Calculated properties

Calculations on BaPb3O4 in P-62c with r²SCAN yield a bulk modulus of 32 GPa.
With r²SCAN, we obtain for TaFeSi in Pnma a mean energy of a set of vacancies of 2.08 eV.
With r²SCAN, we obtain for Y₇Al₂₄WO₄₈ in C2 a formation energy of -3.35 eV/atom.
With r²SCAN, we obtain for CoTeO₄ in P2₁/c a theoretical band gap of 0.35 eV. Measurements on it find a band gap of 2.42 eV (dirutile-type monoclinic, optical absorption spectroscopy).